Calculated properties

We ran DFT-PBEsol on Zn3Be2S2Se3 in R3m and found that its volume is 19 Å³ per atom.
When MoN (molybdenum mononitride) in P63/mmc (under biaxial strain of -1.2% in the (10-10) plane) is calculated with DFT-r2SCAN, the density of states within about 0.2 eV of the Fermi level is 0.355 states/eV per atom, the energy relative to the unstrained cell is 7.114 meV/atom and the mean in-plane stress, positive in tension is -9.682 GPa.
When AlPS2Se2 in C2 is calculated with DFT (LDA) (remark: without LO-TO splitting), the top optical phonon is 533 cm⁻¹.
When anatase titanium dioxide (shear strain of +3% between the [001] and [100] directions) is calculated with DFT-PBEsol (remark: without LO-TO splitting), the top optical phonon is 620 cm⁻¹. As measured, unstrained TiO2 (anatase, I41/amd) has a highest zone-centre phonon of 639 cm⁻¹ (powder, Raman).
When KNa4H5 in R-3m is calculated with SCAN+rVV10, the energy of formation is -0.3 eV per atom.
We ran rVV10 on BiSbAlS4Br in Cm and found that its lowest optical phonon at the zone centre (negative if imaginary) is 48.92 cm⁻¹.
When Sc2RuIr in Fm-3m is calculated with TPSS, the energy of formation is -0.8 eV per atom.
We ran DFT-r2SCAN on Pt4CrHf in Pmmm (with the lattice vectors of HfMoPt4) and found that its net moment is 0.5 μB per atom.
We ran DFT-PBEsol on Cu3RuLa2 in R-3m and found that its energy of formation is -0.2 eV per atom.
When ZnCaLi2Sb2 in P-4m2 is calculated with DFT-r2SCAN, the hole mass (harmonic mean over directions) is 0.352 m_e.
When Al3NiCoRu in P4mm (under biaxial strain of +2% in the (001) plane) is calculated with HSE12, the calculated band gap is 0.0 eV.
We ran DFT-HSE06 on Pt8Ti in I4/mmm and found that its volume is 15 Å³ per atom. Experiment gives Pt8Ti (I4/mmm) a volume of 14.96 Å³/atom (diffraction).